Calculated properties

Within DFT-r2SCAN, AgCuHgGeTe4 (space group C2, no. 5) (atomic ordering with C2 symmetry) (remark: doubtful: it includes the strain energy of another functional's geometry) is found to have an E_form of -0.08 eV atom⁻¹.

Within DFT-HSE06, monoclinic perovskite bismuth manganite (space group C2/c, no. 15) (opposite spins on successive (100) layers) is found to have a theoretical band gap Eg of 1.85 eV. Experimentally, BiMnO3 (monoclinic distorted perovskite, C2/c) has a band gap of 0.9 eV (powder, soft X-ray emission and absorption).

Within PET-MAD-S 1.6 (machine-learned potential), ordered Fr2PdSb0.25P0.75 (space group Imm2, no. 44) is found to have a lowest zone-center optical phonon frequency (negative if imaginary) of 26.47 cm^-1.

GeBi2S2Te2 (space group Pmm2, no. 25) (pressurized to 0.5 GPa) was studied in DFT (LDA) (remark: doubtful: the gap is so narrow that the bands may be crossed or inverted), where its theoretical band gap Eg equals 0.03 eV.

HfRuIn5 intermetallic (space group P4/mmm, no. 123) was studied in DFT-HSE06 (remark: without LO-TO splitting), where its highest phonon wavenumber at q = 0 (without LO–TO splitting) equals 218 cm^-1.

Within HISS, a free-standing 2D crystal of ordered Hf0.75Ti0.25S2 (biaxially strained in plane by +1.5%) is found to have a theoretical direct band gap of 2.147 eV.

Ti2Mo2Ru (space group I4/mmm) (-1.2% uniaxial strain along [100]) was studied in MACE-MPA-0 (machine-learned potential), where its total energy per atom referenced to zero strain equals 2.480 meV per atom and its uniaxial normal stress (compression negative) equals -4.273 GPa.

MgSnBr6 (space group P312) was studied in DFT-r2SCAN, where its ΘD (elastic) equals 207.0 K.

Within DFT-PBEsol, the indium vanadium fluoride In2VF6 (space group C2/m, no. 12) is found to have an avg. NN distance at the V site (6 neighbors) of 1.873 Å.

cubic perovskite barium ruthenate (space group Pm-3m, no. 221) (pressurized to 12 GPa) was studied in r2SCAN+rVV10, where its magnetization M equals 0.44 μB/atom. In the lab, BaRuO3 (3C cubic perovskite, Pm-3m) at ambient pressure shows a saturation moment per atom of 0.16 μB.

Co4Pd3Ni2 intermetallic (space group C2/m, no. 12) was studied in PET-OMat-S (machine-learned potential) (remark: without LO-TO splitting), where its highest phonon wavenumber at q = 0 (without LO–TO splitting) equals 245 cm^-1.

Within PET-OMat-S (machine-learned potential), the gold mercury aluminum selenide AuHg2AlSe4 (space group I-42m, no. 121) is found to have an atomic volume of 27.8 Å3/atom.

Within rev-vdW-DF2, zirconium molybdate (ZrMo2O8) (space group P-3m1, no. 164) is found to have an atomic volume of 16.2 Å3/atom. In experiments on ZrMo2O8 (C2/c), the volume is 13.00 Å³/atom (diffraction).

Ag2CdSiSSe3 (space group Cm, no. 8) was studied in MACE-MPA-0 (machine-learned potential), where its lowest zone-center optical phonon frequency (negative if imaginary) equals 32.35 cm^-1.

Within MACE-MPA-0 (machine-learned potential), NbRh2 intermetallic (space group I4/mmm, no. 139) is found to have an atomic volume of 15.5 Å3/atom.

ordered Cd0.25Hg0.75S (space group P-43m, no. 215) (-3% equibiaxial strain in (110)) was studied in TM, where its atomic volume equals 25.0 Å3/atom.

InGaO3 II (using the InAlO3 cell parameters) was studied in DFT-PBEsol, where its theoretical band gap Eg equals 1.94 eV. In the lab, unstrained InGaO3 (β-Ga2O3 type, C2/m) shows a band gap of 3.3 eV (approximate).

Within GAM, WNb4 (space group C2/m) is found to have a mean density of states in a window of roughly ±0.2 eV centred on EF of 1.174 states/eV per atom.

Within PET-OMAD-S (machine-learned potential), Cd5Zn2S6Se (space group R3m, no. 160) is found to have an E_form of -0.66 eV atom⁻¹.

Pt7Ni intermetallic (space group I4/mmm, no. 139) was studied in SevenNet-l3i5 (machine-learned potential) (remark: not the ground state), where its atomic volume equals 15.3 Å3/atom.

Within MACE-MPA-0 (machine-learned potential), Zr4NbGa3 (space group I4/mmm) is found to have an elastic modulus C11 of 164.7 GPa, an elastic modulus C12 of 82.96 GPa, an elastic modulus C13 of 120.8 GPa, an elastic modulus C33 of 162.6 GPa and an elastic modulus C44 of 60.80 GPa.

ordered InP0.2As0.6Sb0.2 (space group Imm2, no. 44) was studied in optB86b-vdW (remark: doubtful: it includes the strain energy of another functional's geometry), where its E_form equals -0.14 eV atom⁻¹.

Cd3Be3SSe5 (space group Cm, no. 8) was studied in GW (G₀W₀@r2SCAN), where its theoretical direct band gap equals 2.724 eV.

Within DFT-r2SCAN, Mg3Cd3Se2Te4 (space group P3m1, no. 156) (remark: without LO-TO splitting) is found to have a highest phonon wavenumber at q = 0 (without LO–TO splitting) of 305 cm^-1.

Within r2SCAN+D3(BJ), Sn2V2SSe7 (space group P3m1) is found to have a density of 5.731 g/cm³, a mean nearest-neighbour (NN) spacing of 2.614 Å, a length of lattice vector a of 3.590 Å, a unit-cell edge length c of 23.98 Å and an avg. NN distance at the Sn site (6 neighbors) of 2.704 Å.

YFe2Sn2 intermetallic (space group I4/mmm, no. 139) was studied in DFT-PBEsol, where its atomic volume equals 19.5 Å3/atom.

the vanadium ruthenium germanide V5RuGe2 (space group P-4m2, no. 115) (-2.4% [100] uniaxial strain) was studied in r2SCAN+SOC, where its atomic volume equals 13.0 Å3/atom.

Within PET-OMat-S (machine-learned potential), Fe7TlN2 (space group P4/mmm) (remark: without LO-TO splitting) is found to have a highest phonon wavenumber at q = 0 (without LO–TO splitting) of 634 cm^-1.

sinoite (disilicon dinitride oxide) was studied in PBEsol0, where its theoretical direct band gap equals 7.248 eV.

Within AM05, NbCo2 intermetallic (space group P6_3/mmc, no. 194) is found to have a mean density of states in a window of roughly ±0.4 eV centred on EF of 1.472 states/eV per atom, a spin polarization near EF of -5.82 % and a maximum spin magnetic moment on a single atom of 0.565 μ_B.

Within PET-OMAD-S (machine-learned potential), ordered PbCd0.5Hg0.5Se2 (space group I-42m, no. 121) is found to have an E_form of -0.30 eV atom⁻¹.

the strontium indium gold nitride Sr4In3AuN4 (space group I4mm, no. 107) (-0.75% equibiaxial strain in (001)) was studied in DFT-r2SCAN, where its atomic volume equals 19.9 Å3/atom.